Computed values

| compound | space group | case | method | remark | result | lab value |
|---|---|---|---|---|---|---|
| trigonal Sc6Sn2Ge (scandium tin germanide) | P31m | neutral V_Sc defect (11-fold site), supercell size: 27 atoms | r2SCAN | - | average nearest-neighbor outward relaxation at the defect site -0.035 Å; largest displacement magnitude among host-lattice atoms 0.234 Å | - |
| silver | - | (311)-oriented surface, film thickness 8.6 Å | TM | - | calculated band-gap energy 0.00 eV | bulk Ag (Fm-3m): band gap = 0 eV (a metal, no gap) |
| monoclinic Be3HgMgZnTe6 | Cm | - | HSEsol | - | calculated band-gap energy 1.56 eV | - |
| Sc4ZrAg5 | P4/mmm | - | PET-OMat-S (machine-learned potential) | - | atomic volume 20.3 Å³/atom | - |
| cubic Mn-Co-Zn-In compound Mn4Co8Zn3In | Pm-3m | - | r2SCAN | - | calculated band-gap energy 0.00 eV | - |
| Ba2MgSbO6 | Fm-3m | Si substituting for Sb, 1 in 4 | r²SCAN+rVV10+SOC | doubtful: the average over energy may be far from the value at the Fermi level itself, and can even change the other way | density of states N(E) averaged over approximately E_F ± 0.4 eV 0.607 states/eV per atom | - |
| HfNb2N | P4/nmm | (100) surface, 8.1 Å film | HSE06 | - | density of states N(E) averaged over approximately E_F ± 0.2 eV 0.495 states/eV per atom | - |
| hexagonal Li-Pd-Ga-Al compound Li3PdGa2Al3 | P-62m | - | r²SCAN+rVV10 | - | density of states N(E) averaged over approximately E_F ± 0.4 eV 0.277 states/eV per atom | - |
| orthorhombic Ti-Cu compound TiCu2 | Cmcm | (100)-oriented surface, film thickness 15.7 Å | HISS | - | vacuum work function 4.93 eV | - |
| tetragonal Ta-Al compound Ta2Al | I4/mcm | (101)-oriented surface, film thickness 13.9 Å | r2SCAN | - | average nearest-neighbour interatomic distance 2.652 Å; slab thickness between the outermost nuclei 12.45 Å; minimum atomic pair distance r_min 2.553 Å | - |
| trigonal Ag2IrF6 (silver iridium fluoride) | P-31m | Pb_Ag defect, dopant: Pb, 25% | r2SCAN | - | density of states N(E) averaged over approximately E_F ± 0.4 eV 0.596 states/eV per atom; spin polarization near the Fermi level -40.47 %; M_tot per cell 1 Bohr magnetons; largest local magnetic moment (spin contribution) 0.271 Bohr magnetons | - |
| monoclinic SrSiAs2O8 | C2/m | - | SevenNet-l3i5+D3(BJ) (machine-learned potential) | - | atomic volume 12.7 Å³/atom | - |